Calculated properties

- Br₃Mg₂PSn in P4/mmm, no. 123: SevenNet-l3i5 (machine-learned potential) elastic modulus C44 18.05 GPa
- Al₆Cu₂Ru in P-3m1, no. 164: PET-OMat-S (machine-learned potential) elastic modulus C44 35.62 GPa, νH 0.340, polycrystalline longitudinal sound velocity 5.810 km/s, isotropic aggregate VS 2.858 km/s, elastic Debye temperature θD 376.0 K
- Ag₄Se₃ in R-3m, no. 166: PET-OMat-S (machine-learned potential) elastic modulus C44 13.78 GPa
- Zn2Hg4S3Te3 in P3m1: PET-MAD-S 1.6 (machine-learned potential) elastic modulus C44 14.35 GPa
- HgS₂Zn in P3m1, no. 156: PET-OMat-S+D3(BJ) (machine-learned potential) elastic modulus C44 19.34 GPa, νH 0.349, polycrystalline longitudinal sound velocity 3.867 km/s, isotropic aggregate VS 1.862 km/s, elastic Debye temperature θD 220.7 K
- MgSe₂Zn in P3m1, no. 156: MACE-MPA-0 (machine-learned potential) elastic modulus C44 17.48 GPa
- 2H-GaP: GFN1-xTB (tight binding) elastic modulus C44 30.93 GPa
- CoNiTi2O6 in R3: MACE-MPA-0 (machine-learned potential) elastic modulus C44 64.44 GPa
- AsMo in I4₁md, no. 109: MACE-MPA-0 (machine-learned potential) elastic modulus C44 86.40 GPa
- GeNi₆Si₂ in P-6, no. 174: PET-OMat-S (machine-learned potential) elastic modulus C44 103.1 GPa
- Fe2PtMn9 in P4/mmm: MACE-MPA-0 (machine-learned potential) elastic modulus C44 130.8 GPa, νH 0.229, polycrystalline longitudinal sound velocity 5.013 km/s, isotropic aggregate VS 2.973 km/s, elastic Debye temperature θD 430.8 K
- trigonal Te: r2SCAN+D3(BJ) elastic modulus C44 31.58 GPa, νH 0.218, polycrystalline longitudinal sound velocity 2.638 km/s, isotropic aggregate VS 1.585 km/s, elastic Debye temperature θD 160.5 K [measured: C44 = 31.4 GPa (trigonal, single crystal), Poisson's ratio = 0.33 (hexagonal), longitudinal speed of sound = 2610 m/s (hexagonal, 293 K), transverse speed of sound = 1.41 km/s (polycrystal, 98% dense, ultrasonic pulse-echo), Debye temperature = 153 K (low-temperature value)]